Calculated properties

Experiment gives unstrained S2Sn (P-3m1) an electron mobility of 51.5 cm²/(V s) (295 K, Hall mobility, highest value in a review's table). With PBEsol on HSE06 bands + SOC, we obtain for 4H-S$_{2}$Sn (P6$_{3}$mc, no. 186) ((0001)-plane biaxial strain: +3%) an isotropic average of the electron mobility at T = 300 K of 72.25 cm2/V·s, an average in-plane electron mobility at 300 K (strain plane) of 78.00 cm2/V·s, a mobility of electrons along the normal to the strained plane at T = 300 K of 60.76 cm2/V·s, a hole mobility μ$_{h}$ at 300 K (averaged over directions) of 18.70 cm2/V·s, an average hole mobility in the strained plane at 300 K of 4.635 cm2/V·s and a p-type carrier mobility at 300 K, perpendicular to the plane of applied strain of 46.84 cm2/V·s.
Calculations on AlBN2 (R3m) (-0.8% uniaxial strain along [0001]) with PBEsol on HSE06 bands + SOC yield an isotropic average of the electron mobility at T = 300 K of 258.9 cm2/V·s, an electron mobility along the stress direction at 300 K of 342.7 cm2/V·s, an electron mobility μ$_{e}$ at 300 K averaged over directions normal to the stress axis of 217.1 cm2/V·s, a hole mobility μ$_{h}$ at 300 K (averaged over directions) of 39.08 cm2/V·s, a μ$_{p}$ (∥ stress, 300 K) of 11.78 cm2/V·s and an average μ$_{h}$ normal to the stress axis at 300 K of 52.73 cm2/V·s.
With PBEsol on HSE06 bands + SOC, we obtain for hexagonal AsGeNa (P6$_{3}$mc, no. 186) an isotropic average of the electron mobility at T = 300 K of 262.2 cm2/V·s, an electron mobility (⊥ c, 300 K) of 317.0 cm2/V·s, a mobility of electrons parallel to the c axis at T = 300 K of 152.7 cm2/V·s, a hole mobility μ$_{h}$ at 300 K (averaged over directions) of 62.24 cm2/V·s, a hole mobility within the (001) plane at 300 K of 10.89 cm2/V·s and a hole drift mobility μ$_{p}$ (∥ c, T = 300 K) of 164.9 cm2/V·s.
With PBEsol on HSE06 bands + SOC, we obtain for tetragonal Al$_{2}$InN$_{3}$ (I-4m2, no. 119) ((001)-plane biaxial strain: +0.5%) an isotropic average of the electron mobility at T = 300 K of 783.1 cm2/V·s, an average in-plane electron mobility at 300 K (strain plane) of 743.9 cm2/V·s, a mobility of electrons along the normal to the strained plane at T = 300 K of 861.6 cm2/V·s, a hole mobility μ$_{h}$ at 300 K (averaged over directions) of 21.96 cm2/V·s, an average hole mobility in the strained plane at 300 K of 22.73 cm2/V·s and a p-type carrier mobility at 300 K, perpendicular to the plane of applied strain of 20.44 cm2/V·s.
Measurements on AsGa (F-43m) find an electron mobility of 0.85 m²/(V s) (zinc blende, 298 K) and a hole mobility of 400 cm²/(V s) (low field). With PBEsol on HSE06 bands + SOC, we obtain for zinc-blende AsGa (F-43m, no. 216) an isotropic average of the electron mobility at T = 300 K of 9325 cm2/V·s and a hole mobility μ$_{h}$ at 300 K (averaged over directions) of 415.4 cm2/V·s.
Calculations on trigonal Ba$_{2}$CaSb$_{2}$ (P-3m1, no. 164) with PBEsol on HSE06 bands + SOC yield an isotropic average of the electron mobility at T = 300 K of 99.35 cm2/V·s, an electron mobility (⊥ c, 300 K) of 104.7 cm2/V·s, a mobility of electrons parallel to the c axis at T = 300 K of 88.63 cm2/V·s, a hole mobility μ$_{h}$ at 300 K (averaged over directions) of 72.82 cm2/V·s, a hole mobility within the (001) plane at 300 K of 32.06 cm2/V·s and a hole drift mobility μ$_{p}$ (∥ c, T = 300 K) of 154.3 cm2/V·s.
With PBEsol on HSE06 bands + SOC, we obtain for cubic IrSiTa (F-43m, no. 216) an isotropic average of the electron mobility at T = 300 K of 605.8 cm2/V·s and a hole mobility μ$_{h}$ at 300 K (averaged over directions) of 104.1 cm2/V·s.
Calculations on tetragonal ordered Ge$_{0.125}$Si$_{0.875}$ (P-4m2, no. 115) ([001] axis strained uniaxially by -3%) with PBEsol on HSE06 bands + SOC yield an isotropic average of the electron mobility at T = 300 K of 1580 cm2/V·s, an electron mobility along the stress direction at 300 K of 247.1 cm2/V·s, an electron mobility μ$_{e}$ at 300 K averaged over directions normal to the stress axis of 2246 cm2/V·s, a hole mobility μ$_{h}$ at 300 K (averaged over directions) of 6588 cm2/V·s, a μ$_{p}$ (∥ stress, 300 K) of 7456 cm2/V·s and an average μ$_{h}$ normal to the stress axis at 300 K of 6155 cm2/V·s.
With PBEsol on HSE06 bands + SOC, we obtain for cubic AuCa$_{2}$P (Fm-3m, no. 225) an isotropic average of the electron mobility at T = 300 K of 579.9 cm2/V·s and a hole mobility μ$_{h}$ at 300 K (averaged over directions) of 1099 cm2/V·s.
Calculations on trigonal AlAs$_{3}$GaIn (P3m1, no. 156) with PBEsol on HSE06 bands + SOC yield an isotropic average of the electron mobility at T = 300 K of 5192 cm2/V·s, an electron mobility (⊥ c, 300 K) of 5571 cm2/V·s, a mobility of electrons parallel to the c axis at T = 300 K of 4433 cm2/V·s, an electron mobility along the stress direction at 300 K of 4433 cm2/V·s, an electron mobility μ$_{e}$ at 300 K averaged over directions normal to the stress axis of 5571 cm2/V·s and a hole mobility μ$_{h}$ at 300 K (averaged over directions) of 361.4 cm2/V·s.
With PBEsol on HSE06 bands + SOC, we obtain for tetragonal ordered K$_{0.5}$Na$_{0.5}$MgAs (P4mm, no. 99) an isotropic average of the electron mobility at T = 300 K of 258.0 cm2/V·s, an electron mobility (⊥ c, 300 K) of 283.2 cm2/V·s, a mobility of electrons parallel to the c axis at T = 300 K of 207.7 cm2/V·s, a hole mobility μ$_{h}$ at 300 K (averaged over directions) of 12.67 cm2/V·s, a hole mobility within the (001) plane at 300 K of 18.96 cm2/V·s and a hole drift mobility μ$_{p}$ (∥ c, T = 300 K) of 0.096 cm2/V·s.
Calculations on B4PAsSb2 (I-42m) with PBEsol on HSE06 bands + SOC (remark: doubtful) yield an isotropic average of the electron mobility at T = 300 K of 844.3 cm2/V·s, an electron mobility (⊥ c, 300 K) of 1176 cm2/V·s, a mobility of electrons parallel to the c axis at T = 300 K of 180.9 cm2/V·s, an average in-plane electron mobility at 300 K (strain plane) of 1176 cm2/V·s, a mobility of electrons along the normal to the strained plane at T = 300 K of 180.9 cm2/V·s and a hole mobility μ$_{h}$ at 300 K (averaged over directions) of 4380 cm2/V·s.